Formula, Symmetry, Method, Remark, Enthalpy of formation [eV atom⁻¹], lab value
Ti2Si3C5, P3m1, DFT-r2SCAN, -, -0.30, -
ScMgSe2, R-3m, PET-OMat-S (machine-learned potential), -, -1.35, -
Zn3Zr2Hf, P4/mmm, DFT-HSE06, -, -0.26, -
Mo2TaZrGe2, P4mm, DFT-r2SCAN, -, -0.36, -
Sn7C3, Imm2, DFT-HSE06, -, 0.72, -
Cd2MgSbClI2, Pm, r2SCAN+SOC, -, -0.85, -
In2CuPd, Fm-3m, MACE-MPA-0 (machine-learned potential), -, -0.19, -
TiAg2S3, Cmc2_1, DFT-PBEsol, -, -0.65, -
Zn4CdSTe4, I-4, PBEsol+D3(BJ), doubtful: it includes the strain energy of another functional's geometry, -0.38, -
InAu2, I4/mmm, vdW-DF3-opt2, doubtful: it includes the strain energy of another functional's geometry, -0.14, -
AgPdSrLa, Amm2, SevenNet-l3i5 (machine-learned potential), -, -0.50, -
Sn2Pd, Fm-3m, MS0, -, -0.50, "Sn2Pd (I41/acd): formation enthalpy -150 kJ/mol (at 300 K, by direct drop calorimetry)"
ScSe, F-43m, DFT-r2SCAN, -, -1.49, -
Sr4MgSe5, R-3m, DFT-PBEsol, -, -1.89, -
CaSrNCl, P-3m1, DFT-HSE06, doubtful: it includes the strain energy of another functional's geometry, -1.53, -
CdAg2SiS2Se2, Fmm2, r2SCAN+SOC, doubtful: it includes the strain energy of another functional's geometry, -0.50, -